DFT results

With GGA-PBE, we obtain for Ca<sub>5</sub>ZnO<sub>6</sub> (P-6m2, #187) (biaxial ε<sub>∥</sub> = +3%, (0001) plane) a hole mass (harmonic mean over directions) of 3.229 m_e, an energy relative to the unstrained cell of 12.23 meV/atom and a mean in-plane stress, positive in tension of 3.954 GPa.
Calculations on Ti<sub>2</sub>CSi (R-3m, #166) with GGA-PBEsol (remark: without LO-TO splitting) yield a highest zone-center phonon frequency of 652 cm⁻¹.
With GGA-PBEsol, we obtain for In4AlAs5 (R3m) a formation energy of -0.22 eV per atom.
Calculations on PbGeSSe (Pm, #6) with LDA (remark: doubtful: it includes the strain energy of another functional's geometry) yield a formation energy of -0.36 eV per atom.
With r²SCAN, we obtain for NbCoCu (Imma) (-0.8% biaxial strain in the (001) plane) a density of states within about 0.2 eV of the Fermi level of 0.956 states/eV per atom, a spin polarisation near the Fermi level of 8.13 % and a largest spin moment on one atom of 1.409 μB.
Calculations on GeSi<sub>2</sub>O<sub>6</sub> (C222, #21) (biaxial ε<sub>∥</sub> = -2%, (100) plane) with GGA-PBEsol (remark: doubtful) yield a hole mass (harmonic mean over directions) of 2.718 m_e.
With GGA-PBE, we obtain for SrSn<sub>3</sub> (Pm-3m, #221) (keeping the SrPb<sub>3</sub> lattice) (remark: doubtful) a density of states within about 0.2 eV of the Fermi level of 0.450 states/eV per atom and a mean Fermi velocity of 4.400 10⁵ m/s.
With GGA-PBE, we obtain for GaAl<sub>2</sub>N<sub>3</sub> (Pm, #6) (-0.5% uniaxial deformation along [010]) a hole mass (harmonic mean over directions) of 0.601 m_e, an energy relative to the unstrained cell of 0.275 meV/atom and a uniaxial stress, positive in tension of -1.502 GPa.
Calculations on La<sub>2</sub>CrO<sub>6</sub> (I-42m, #121) with PET-OMAD-S (machine-learned potential) (remark: without LO-TO splitting) yield a highest zone-center phonon frequency of 914 cm⁻¹. In the lab, La2CrO6 (C2/c) shows a highest zone-centre phonon of 921 cm⁻¹ (powder, Raman).
With PBEsol+D3, we obtain for K3RbSeTe4 (Ima2) a volume of 39.5 Å³ per atom.
With WC, we obtain for Ta2NbMoP4 (P3m1) a density of states within about 0.2 eV of the Fermi level of 0.318 states/eV per atom.
Calculations on zinc-blende AlSb ([110] axis strained by -2.4%, remaining dimensions unchanged) with r²SCAN yield an energy relative to the unstrained cell of 5.753 meV/atom and a uniaxial stress, positive in tension of -2.656 GPa.
With PET-MAD-S 1.6 (machine-learned potential), we obtain for CaB<sub>6</sub> (Pm-3m, #221) (keeping the LaB<sub>6</sub> lattice) (remark: without LO-TO splitting) a highest zone-center phonon frequency of 1123 cm⁻¹. In experiments on CaB6 (Pm-3m), the highest zone-centre phonon is 1279 cm⁻¹ (powder, Raman at ambient pressure).
With GGA-PBEsol, we obtain for WTiC (R3m, #160) (keeping the ZrTiC lattice) a density of states within about 0.2 eV of the Fermi level of 0.663 states/eV per atom and a mean Fermi velocity of 2.505 10⁵ m/s.
With PBE+D3(BJ), we obtain for Zn3S2Se (P3m1) a calculated band gap of 1.49 eV.
Calculations on Ti3Si3N8 (P-6) (on the lattice of Ge3Si3N8) with r²SCAN yield a calculated band gap of 2.38 eV.
With PW91, we obtain for SiGe (I-4m2) a bulk modulus of 74 GPa.
With PBE+D3(BJ), we obtain for WMoTe4 (P21/m) (-0.8% biaxial strain in the (001) plane) a lattice constant a of 6.250 Å, a lattice constant b of 3.454 Å, a lattice constant c of 13.57 Å, a density of 8.979 g/cm³, a mean distance to the nearest neighbour of 2.735 Å and a shortest distance from Mo to its first shell of neighbours of 2.700 Å.
Calculations on ordered Ga<sub>0.5</sub>Al<sub>0.5</sub>As (P3m1, #156) with GGA-PBEsol yield a lattice constant a of 4.010 Å, a lattice constant c of 19.81 Å, a density of 4.452 g/cm³, a mean distance to the nearest neighbour of 2.460 Å, a shortest distance from As to its first shell of neighbours of 2.456 Å and a longest distance from As to its first shell of neighbours of 2.473 Å.
Calculations on ordered Cs<sub>0.5</sub>Rb<sub>0.5</sub>H (R-3m, #166) with GGA-PBE yield an elastic constant C33 of 19.62 GPa, an elastic constant C44 of 8.40 GPa, a Poisson's ratio (Hill average) of 0.203, a longitudinal speed of sound in a polycrystal of 2.597 km/s, a transverse speed of sound in a polycrystal of 1.585 km/s and an elastic Debye temperature of 166.9 K.
With MEAM (force field), we obtain for rock-salt TiN (Fm-3m) (+1.5% biaxial strain in the (110) plane, other dimensions held) (remark: without LO-TO splitting) a highest zone-center phonon frequency of 530 cm⁻¹.
Calculations on a freestanding sheet of CaZnCl<sub>4</sub> with r2SCAN+D3(BJ) yield an ionization potential of 8.30 eV.
Calculations on ordered Ge<sub>0.25</sub>Si<sub>0.75</sub>O<sub>2</sub> (P2/m, #10) (biaxial ε<sub>∥</sub> = +2%, (001) plane) with rigid-ion Morse (force field) yield an energy relative to the unstrained cell of 12.11 meV/atom and a mean in-plane stress, positive in tension of 11.07 GPa.
Calculations on VNi<sub>3</sub>Si<sub>4</sub> (Pm, #6) with MACE-MPA-0 (machine-learned potential) yield a formation energy of -0.40 eV per atom.
Calculations on Pb<sub>3</sub>HfSn<sub>2</sub>S<sub>9</sub> (Cmmm, #65) with LAK (remark: doubtful) yield a density of states within about 0.4 eV of the Fermi level of 0.186 states/eV per atom.
Calculations on HfSiO<sub>4</sub> (Fmmm, #69) (-1.6% uniaxial deformation along [010]) with r²SCAN yield an energy relative to the unstrained cell of 1.135 meV/atom and a uniaxial stress, positive in tension of -0.866 GPa.
Calculations on RbLiO (P63/mmc) with SCAN yield a mean electron effective mass of 0.39 electron masses.
With GGA-PBEsol, we obtain for GeSi<sub>5</sub>C<sub>6</sub> (P3m1, #156) (-1.5% uniaxial deformation along [11-20]) a mean transverse strain of 0.228 %.
With MACE-MPA-0 (machine-learned potential), we obtain for Fe<sub>2</sub>PtNi (P2/m, #10) a volume of 12.9 Å³ per atom.
With LDA, we obtain for ordered Zr<sub>0.5</sub>Ti<sub>0.5</sub>N (P2/m, #10) (+1.2% uniaxial deformation along [001]) a density of states within about 0.4 eV of the Fermi level of 0.372 states/eV per atom.
Calculations on Ca<sub>2</sub>Ir<sub>2</sub>O<sub>5</sub> (Pbam, #55) with GGA-PBEsol yield a volume of 11.5 Å³ per atom.
Calculations on NbW<sub>3</sub>CrN<sub>5</sub> (P3m1, #156) (biaxial ε<sub>∥</sub> = -0.5%, (0001) plane) with GGA-PBEsol yield a density of states within about 0.2 eV of the Fermi level of 0.568 states/eV per atom and a spin polarisation near the Fermi level of 19.55 %.